Calculations on CaPbHf2O6 (space group P4/mmm) (on the lattice of CaPbTi2O6) with HSE yield a calculated direct band gap of 4.411 eV.
With r²SCAN, we obtain for VNb2TaO8 (space group Pm) (under +6.75% shear between [010] and [100]) a density of states N(E) averaged over approximately E_F ± 0.4 eV of 0.384 states/eV per atom, an electron spin polarization in an energy window around E_F of 41.98 % and a max. atomic spin moment m_s of 1.931 Bohr magnetons.
With GGA-PBE, we obtain for IrCo4 (space group I4/mmm) (remark: doubtful: it includes the strain energy of another functional's geometry) a formation enthalpy of 0.08 eV/atom.
Calculations on AgBiGe2P4 (space group I-4) with GGA-PBE yield a theoretical density of 5.043 g/cm3, a mean NN distance of 2.445 Å, a lattice parameter a of 5.999 Å, a unit cell dimension c of 10.72 Å and an average Ag-site bond length (4 nearest neighbors) of 2.536 Å.
Calculations on SrRuO3 (SRO) (space group I4/mcm) with r²SCAN yield a magnetization M of 0.40 μ_B/atom. In experiments on SrRuO3 (orthorhombic), the saturation moment per atom is 0.28 μB (low temperature).
Calculations on ordered InP0.875As0.125 (space group R3) (under uniaxial strain of -3.6% in the [0001] direction) with PBE+D3 yield a volume of 23.8 Å³/atom.
With LDA, we obtain for SnGe3 (space group P3m1) a lowest q = 0 optical phonon frequency ν_opt (minus sign if imaginary) of 41.58 cm^-1.
With PBE+D4, we obtain for BiSe (space group P63/mmc) (remark: doubtful: it includes the strain energy of another functional's geometry) an energy per atom referenced to the P-3m1 structure of 168.8 meV per atom.
With GGA-PBE, we obtain for WCoCu (space group P3112) (with the lattice vectors of WCoAl) a density of states N(E) averaged over approximately E_F ± 0.2 eV of 0.967 states/eV per atom.
Calculations on Li2MnFeO4 (space group P2) (+0.75% uniaxial strain along [010]) with optB88-vdW yield a magnetization M of 0.00 μ_B/atom.
Calculations on CdAl2SnO6 (space group P-3m1) with r²SCAN+D3(BJ) yield a formation enthalpy of -2.30 eV/atom.
Calculations on MnFeCo2 (space group P2/m) (under uniaxial strain of +2% in the [100] direction) with MEAM (force field) yield an energy relative to the unstrained structure of 4.020 meV per atom and a uniaxial normal stress (compression negative) of 5.542 GPa.
With WC, we obtain for hexagonal sodium antimonide (space group P63/mmc) (+1.5% equibiaxial strain in (0001), other strain components zero) (remark: without LO-TO splitting) a maximum zone-center phonon frequency (no LO-TO splitting) of 199 cm^-1.
Calculations on AuIn2 (space group P-3m1) with r²SCAN yield a volume of 23.5 Å³/atom. When AuIn2 (Fm-3m) is measured, the volume is 22.91 Å³/atom (diffraction).
With GGA-PBE, we obtain for SrAg2ZrSe4 (space group Cmm2) a volume of 25.9 Å³/atom.
Calculations on CoNiAl2 (space group P21) with GGA-PBEsol yield a volume of 11.9 Å³/atom.